DFT results

Tl₂SnF₆ (P-3m1)
functional: CHGNet 0.3.0 (machine-learned potential)
G_VRH: 7.54 GPa
polycrystalline Young's modulus (Hill): 20.11 GPa
second-order elastic constant C11: 32.25 GPa
second-order elastic constant C12: 16.92 GPa
second-order elastic constant C13: 14.05 GPa
second-order elastic constant C33: 27.70 GPa

TiSn₂SSe₅ (P3m1)
functional: LDA
G_VRH: 22.92 GPa
polycrystalline Young's modulus (Hill): 57.88 GPa
second-order elastic constant C11: 123.4 GPa
second-order elastic constant C12: 32.79 GPa
second-order elastic constant C13: 20.49 GPa
second-order elastic constant C33: 37.14 GPa

low quartz (SiO₂)
functional: CHGNet 0.3.0 (machine-learned potential)
G_VRH: 37.98 GPa
polycrystalline Young's modulus (Hill): 88.62 GPa
E − E(P3121): 0.00 meV per atom
Poisson's ratio (Voigt–Reuss–Hill average): 0.167
v_L (polycrystal): 6.283 km/s
aggregate shear-wave velocity V_S: 3.973 km/s
expt.: shear modulus 45 GPa (quartz, isotropic polycrystalline average), Young's modulus 76 GPa (quartz, single crystal, whisker, tensile along whisker axis), Poisson's ratio 0.08 (α-quartz, isotropic average), longitudinal speed of sound 5900 m/s (quartz), transverse speed of sound 4.09 km/s (295 K, Voigt-Reuss-Hill average of measured elastic constants)

CSi₅ (P3m1)
functional: GFN1-xTB (tight binding)
G_VRH: 44.05 GPa
polycrystalline Young's modulus (Hill): 113.9 GPa
second-order elastic constant C11: 136.8 GPa
second-order elastic constant C12: 69.93 GPa
second-order elastic constant C13: 51.47 GPa
second-order elastic constant C33: 215.4 GPa

Fe₃Co₁₀Pd (P3m1)
functional: EAM (force field)
G_VRH: 52.98 GPa
polycrystalline Young's modulus (Hill): 144.0 GPa
second-order elastic constant C11: 234.3 GPa
second-order elastic constant C12: 157.1 GPa
second-order elastic constant C13: 109.7 GPa
second-order elastic constant C33: 313.4 GPa

ThB₂C (R-3m)
functional: MACE-MPA-0 (machine-learned potential)
G_VRH: 90.32 GPa
polycrystalline Young's modulus (Hill): 234.6 GPa
second-order elastic constant C11: 373.5 GPa
second-order elastic constant C12: 118.8 GPa
second-order elastic constant C13: 121.9 GPa
second-order elastic constant C33: 286.1 GPa

GeSc₂Te₄ (Cmme)
functional: PET-OMat-S (machine-learned potential)
G_VRH: 28.44 GPa
polycrystalline Young's modulus (Hill): 70.82 GPa
maximum zone-centre phonon frequency ω_max of the modelled cell: 239.2 cm^-1
relative energy E_rel (reference: I-4m2 ordering): 5.277 meV per atom

In₂Ga₂Se₃Te (P3m1)
functional: PET-OMat-S+D3(BJ) (machine-learned potential)
G_VRH: 13.86 GPa
polycrystalline Young's modulus (Hill): 35.70 GPa
second-order elastic constant C11: 64.03 GPa
second-order elastic constant C12: 22.21 GPa
second-order elastic constant C13: 12.69 GPa
second-order elastic constant C33: 39.58 GPa

TiCoMoAl (F-43m)
functional: PET-OMat-S (machine-learned potential)
G_VRH: 35.42 GPa
polycrystalline Young's modulus (Hill): 98.71 GPa
second-order elastic constant C11: 182.0 GPa
second-order elastic constant C12: 140.8 GPa
second-order elastic constant C44: 50.84 GPa
Poisson's ratio (Voigt–Reuss–Hill average): 0.394

A15 Ta₃Si (Pm-3n)
functional: SevenNet-l3i5 (machine-learned potential)
G_VRH: 92.88 GPa
polycrystalline Young's modulus (Hill): 242.3 GPa
second-order elastic constant C11: 376.2 GPa
second-order elastic constant C12: 122.0 GPa
second-order elastic constant C44: 75.15 GPa
Poisson's ratio (Voigt–Reuss–Hill average): 0.305

Be₃VO₄ (Pm-3m)
functional: PBEsol
G_VRH: 109.0 GPa
polycrystalline Young's modulus (Hill): 282.0 GPa
maximum zone-centre phonon frequency ω_max of the modelled cell: 800.6 cm^-1
maximum spin magnetic moment on a single atom: 1.745 μB
Poisson's ratio (Voigt–Reuss–Hill average): 0.293
v_L (polycrystal): 9.595 km/s

HfC (Fm-3m), lattice parameters set to TaC values
functional: PET-OMat-S (machine-learned potential)
G_VRH: 232.1 GPa
polycrystalline Young's modulus (Hill): 575.9 GPa
second-order elastic constant C11: 796.8 GPa
second-order elastic constant C12: 156.1 GPa
second-order elastic constant C44: 186.7 GPa
Poisson's ratio (Voigt–Reuss–Hill average): 0.240
expt.: unstrained HfC (B1 NaCl, Fm-3m): C12 114 GPa (298 K); unstrained HfC (Fm-3m): shear modulus 195 GPa (room-temperature experiment of Brown et al. 1966), C11 500 GPa, C44 180 GPa, Poisson's ratio 0.17 (298 K); unstrained HfC (rock salt, Fm-3m): Young's modulus 424 GPa

InGa3Al2Sb6 (P3m1)
functional: PBE
G_VRH: 25.75 GPa
polycrystalline Young's modulus (Hill): 64.70 GPa
second-order elastic constant C11: 82.13 GPa
second-order elastic constant C12: 27.69 GPa
second-order elastic constant C13: 22.55 GPa
second-order elastic constant C33: 88.41 GPa

Co₃Pd (P-3m1)
functional: MEAM (force field)
G_VRH: 85.48 GPa
polycrystalline Young's modulus (Hill): 226.8 GPa
second-order elastic constant C11: 333.8 GPa
second-order elastic constant C12: 161.5 GPa
second-order elastic constant C13: 150.1 GPa
second-order elastic constant C33: 372.9 GPa

Ga₃Al₄PAs₆ (Cm)
functional: PET-MAD-S 1.6 (machine-learned potential)
G_VRH: 40.97 GPa
polycrystalline Young's modulus (Hill): 102.4 GPa

Zn₂SeTe (P-4m2)
functional: PET-OMAD-S (machine-learned potential)
G_VRH: 25.34 GPa
polycrystalline Young's modulus (Hill): 65.92 GPa
second-order elastic constant C11: 98.26 GPa
second-order elastic constant C12: 24.35 GPa
second-order elastic constant C13: 43.66 GPa
second-order elastic constant C33: 76.49 GPa